First-principles data

HfW4C5 in P-6m2; PBE; mean atomic volume: 10.8 A^3/atom
Li2CrGeO5 in No. 31; PBE+U; mean atomic volume: 10.9 A^3/atom
ScAlN2 in P4/mmm; PET-OMAD-S (machine-learned potential); mean atomic volume: 9.9 A^3/atom
CrMoN2 in P-3m1, -0.75% biaxial strain in the (11-20) plane; PBE (remark: doubtful); mean atomic volume: 9.0 A^3/atom
Ta3CB2 in No. 38; PBEsol; mean atomic volume: 11.8 A^3/atom
ZnGeS2 in No. 166; WC; mean atomic volume: 17.7 A^3/atom
VIr2TaO8 in No. 35; SevenNet-0 (machine-learned potential); mean atomic volume: 11.2 A^3/atom
IrCo5 in No. 38, 1.5 GPa; SevenNet-0 (machine-learned potential); mean atomic volume: 11.3 A^3/atom
SnSi2O6 in No. 5; rigid-ion Morse (force field); mean atomic volume: 14.8 A^3/atom
Ti3MoSi3Ge in No. 6, -1% [100] uniaxial strain; PBEsol (remark: doubtful: it relaxed to a cell whose proportions differ from the given one's by over 8%); mean atomic volume: 14.4 A^3/atom
ZrSnSe4 in No. 10; PBE+D3(BJ); mean atomic volume: 25.2 A^3/atom
MgZnO2 in No. 156, -1% [0001] uniaxial strain; rigid-ion Morse (force field); mean atomic volume: 11.8 A^3/atom
T1-Mo5Si3; AM05; mean atomic volume: 14.0 A^3/atom; vs measured: volume 14.17 Å³/atom (diffraction)
GeGa2Te4 in No. 160; rev-vdW-DF2; mean atomic volume: 27.1 A^3/atom
PbSb4Te7 in No. 164; PBE+D3(BJ); mean atomic volume: 31.8 A^3/atom
rock-salt ScS in Fm-3m; SCAN; mean atomic volume: 17.7 A^3/atom; vs measured: volume 17.23 Å³/atom (diffraction)
InGa3Te2Se2 in No. 156, (0001) in-plane biaxial strain of -0.8%; vdW-DF-cx; mean atomic volume: 28.6 A^3/atom
Y2Al2GeSi in No. 12, (100) in-plane biaxial strain of +1.5%; PBE; mean atomic volume: 20.6 A^3/atom
VSi in No. 65; PET-OMat-S (machine-learned potential); mean atomic volume: 13.0 A^3/atom
Ge9Sn2Si in No. 8, +0.75% [001] uniaxial strain; LDA; mean atomic volume: 23.8 A^3/atom
Si3Ge3N8 in No. 6, (010) in-plane biaxial strain of +1.5%; PBEsol; mean atomic volume: 11.8 A^3/atom
In6AlPAs6 in No. 8, (010) in-plane biaxial strain of +1%; r2SCAN; mean atomic volume: 27.5 A^3/atom
B2 LiMg, 6 GPa; MEAM (force field); mean atomic volume: 16.2 A^3/atom
Ga4AlAs5 in I-4m2; GFN1-xTB (tight binding); mean atomic volume: 23.6 A^3/atom
Sn2ScTaO6 in No. 225; MACE-MPA-0 (machine-learned potential); mean atomic volume: 13.6 A^3/atom
chalcopyrite AgAlSe2; r2SCAN; mean atomic volume: 24.6 A^3/atom; vs measured: volume 23.83 Å³/atom (diffraction)
InGaP2 in P3m1; PBEsol+D3(BJ); mean atomic volume: 22.3 A^3/atom
PtNi3Si4 in No. 26, +2% [100] uniaxial strain; PBE; mean atomic volume: 13.0 A^3/atom
SiO2 in No. 119, (100) in-plane biaxial strain of -0.75%; Vashishta (force field); mean atomic volume: 20.4 A^3/atom; vs measured: unstrained SiO2 (P3221): volume 12.58 Å³/atom (298 K, diffraction)
L21 MnRh2Sn; MACE-MPA-0 (machine-learned potential); mean atomic volume: 15.6 A^3/atom; vs measured: volume 15.20 Å³/atom (diffraction)
Ge-III; LDA; mean atomic volume: 20.3 A^3/atom; vs measured: volume 20.45 Å³/atom (diffraction)
Hf9W4S in P63/mmc, +1% biaxial strain in the (0001) plane; MACE-MPA-0 (machine-learned potential); mean atomic volume: 20.1 A^3/atom